First-principles data

Task: estimate the r²SCAN result for NbSi5C6 in P3m1 (+1.6% biaxial strain in the (0001) plane, other dimensions held).
Answer: density of states within about 0.4 eV of the Fermi level 0.178 states/eV per atom, energy relative to the unstrained cell 10.01 meV/atom and mean in-plane stress, positive in tension 8.633 GPa

Task: estimate the PBE result for Sr$_{2}$TiNbO$_{6}$ in P4/mmm, No. 123.
Answer: density of states within about 0.2 eV of the Fermi level 0.206 states/eV per atom

Q: What does PBEsol give for PbSrTi2O6 in Amm2 (remark: doubtful)?
A: The hole mass (harmonic mean over directions) is 1.466 m_e.

Q: What does revPBE give for Ru$_{5}$Ni in P$\bar{3}$m1, No. 164?
A: The density of states within about 0.4 eV of the Fermi level is 1.028 states/eV per atom.

Task: estimate the LDA result for wurtzite SiGe in P6$_{3}$mc, No. 186 (biaxial ε$_{∥}$ = +2%, (0001) plane).
Answer: volume 21.8 Å³ per atom

Q: What does LDA give for In$_{2}$GaSe$_{3}$ in C2/m, No. 12 (remark: without LO-TO splitting)?
A: The top optical phonon is 248 cm⁻¹.

Q: What does HSEsol give for Sc$_{2}$ZrN$_{2}$S$_{2}$ in P$\bar{6}$m2, No. 187?
A: The theoretical smallest direct gap is 1.845 eV.

Task: estimate the CHGNet 0.3.0 (machine-learned potential) result for Zr$_{3}$TiO$_{8}$ in I$\bar{4}$2m, No. 121.
Answer: volume 11.5 Å³ per atom

Task: estimate the PBE+SOC result for SnSi$_{2}$Ge$_{3}$ in Cc, No. 9 (remark: doubtful: it includes the strain energy of another functional's geometry).
Answer: energy of formation 0.07 eV per atom

Q: What does PBEsol give for Zr2W3N5 in R-3m (at 20 GPa)?
A: The density of states within about 0.2 eV of the Fermi level is 0.405 states/eV per atom.

Task: estimate the PBE0@PBE result for alpha-cristobalite SiO2 in P43212 (-1% uniaxial strain along [110]).
Answer: theoretical band gap 8.05 eV
In experiments on unstrained SiO2 (amorphous, fused silica), the band gap is 9.0 eV (298 K).

Q: What does WC give for In2Ga2As3Sb in R3m (-1.5% uniaxial strain along [0001])?
A: The energy relative to the unstrained cell is 1.985 meV/atom and the uniaxial stress, positive in tension is -1.468 GPa.

Q: What does PBE give for MgCdHg2Te4 in Pmm2?
A: The energy of formation is -0.43 eV per atom.

Task: estimate the PBE+U result for Mg2CuV2O8 in P21/c.
Answer: lattice constant a 6.466 Å, lattice constant b 8.239 Å, lattice constant c 6.278 Å and β of the conventional cell 115.6 °
When it is measured, a = 6.167, b = 8.172, c = 6.4 Å (single crystal, single-crystal diffraction, on the paper's own axes).

Task: estimate the revPBE result for CsCl-type TiRh.
Answer: density of states within about 0.2 eV of the Fermi level 1.498 states/eV per atom and energy relative to the P-6m2 structure -260.9 meV/atom

Q: What does PBEsol give for YIn$_{2}$AlO$_{6}$ in R3, No. 146?
A: The mean electron mass is 0.30 electron masses.

Task: estimate the r²SCAN result for Na$_{2}$ZnBr$_{4}$ in Pnma, No. 62 (biaxial ε$_{∥}$ = -1.5%, (001) plane).
Answer: longest distance from Na to its first shell of neighbours 2.989 Å and strain normal to the (001) plane 1.074 %

Task: estimate the PBE result for InGaP$_{2}$ in Cm, No. 8.
Answer: theoretical band gap 0.73 eV
In experiments on Ga0.5In0.5P (alloy, F-43m), the band gap is 1.9 eV (298 K, direct, random alloy (disordered Ga/In)).

Q: What does LDA give for NiPt in P$\bar{6}$m2, No. 187 ([0001] axis strained by +3.6%, remaining dimensions unchanged)?
A: The net moment is 0.51 μB per atom.
In experiments on unstrained NiPt (disordered, Fm-3m), the saturation moment per atom is 0.25 μB (disordered, vibrating sample magnetometer).

Q: What does PBEsol give for SiGeN$_{2}$O in P2$_{1}$, No. 4 (biaxial ε$_{∥}$ = -1%, (100) plane) (remark: doubtful)?
A: The hole mass (harmonic mean over directions) is 1.796 m_e.

Task: estimate the PET-OMat-S (machine-learned potential) result for brannerite cadmium metavanadate (biaxial ε$_{∥}$ = +2%, (010) plane).
Answer: volume 12.8 Å³ per atom
In experiments on unstrained CdV2O6 (C2/m), the volume is 12.01 Å³/atom (diffraction).

Q: What does PBEsol give for MgGd in Pm$\bar{3}$m, No. 221 (lattice fixed to that of MgSc)?
A: The elastic constant C12 is 66.23 GPa, the elastic constant C44 is 62.82 GPa, the largest spin moment on one atom is 6.933 μB and the Poisson's ratio (Hill average) is 0.328.

Task: estimate the r²SCAN result for HfHg$_{2}$ in Fd$\bar{3}$m, No. 227 (remark: without LO-TO splitting).
Answer: top optical phonon 214 cm⁻¹

Task: estimate the r²SCAN result for LiAuSe in P6$_{3}$/mmc, No. 194.
Answer: theoretical band gap 0.00 eV